monoclinic Cd₄TaNbN₆ (C2, no. 5) by r2SCAN => lowest zone-centre optic mode frequency (negative when imaginary) 45.50 1/cm
trigonal BaSrAg₂P₂ (P-3m1, no. 164), biaxial ε∥ = -2.4%, (0001) plane by N12 (remark: without LO-TO splitting) => highest-frequency Γ mode without LO–TO splitting 276 1/cm
trigonal Ru₂Al (P-3m1, no. 164) by PBEsol (remark: not the ground state) => ΔEf -0.24 eV per atom
trigonal HgCd₅S₃Se₃ (P3m1, no. 156) by PET-OMat-S+D3(BJ) (machine-learned potential) => Hill shear modulus 14.55 GPa, Hill-averaged Young's modulus 40.01 GPa, second-order elastic constant C11 77.64 GPa, second-order elastic constant C12 42.94 GPa, second-order elastic constant C13 38.54 GPa, second-order elastic constant C33 83.44 GPa
hexagonal Cu₃Sn (P6₃/mmc, no. 194), +1.5% shear, axes [1-100] and [11-20] by r2SCAN => computed energy gap 0.00 eV [lab value: unstrained Cu3Sn (Cmcm): band gap 0 eV (metallic, no gap)]
triclinic Hf₄Pt₄ZnHg₃ (P-1, no. 2) by PBEsol => computed energy gap 0.00 eV
hexagonal SrMg₃Cd₂ (P6/mmm, no. 191) by PBEsol (remark: without LO-TO splitting) => highest-frequency Γ mode without LO–TO splitting 304 1/cm
MnFe5 (P2/m) by HSE06 => computed energy gap 0.00 eV
Ba2MoZnN (P4/mmm) by LDA (remark: doubtful; without LO-TO splitting) => highest-frequency Γ mode without LO–TO splitting 566 1/cm
Ti2MoPt (Fm-3m), on the lattice of Hf2MoPt by PBEsol => electronic DOS in a window of about ±0.2 eV centered on the Fermi energy 0.490 states/eV per atom, avg. Fermi velocity vF 3.053 10⁵ m/s
rhombohedral MgGa₄As₄Se (R3m, no. 160), using the MgAl₄As₄Se cell parameters by evGW0@r2SCAN => computed minimum direct band gap 1.482 eV
tetragonal RuRh (I4₁/amd, no. 141) by r2SCAN => ΔEf 0.06 eV per atom
triclinic In₆Te₃SeS₂ (P1, no. 1) by r2SCAN+D3(BJ) => ΔEf -0.54 eV per atom
tetragonal YTiCu₂ (P4/mmm, no. 123) by vdW-DF-cx => net spin moment 0.17 μ_B/atom
monoclinic AgBiO₂ (C2/m, no. 12) by r2SCAN => total (electronic + ionic) dielectric constant 21.0
tetragonal GaAl₄N₂As₃ (I-4m2, no. 119), using the GaAl₄N₂P₃ cell parameters by SG4 => computed energy gap 0.00 eV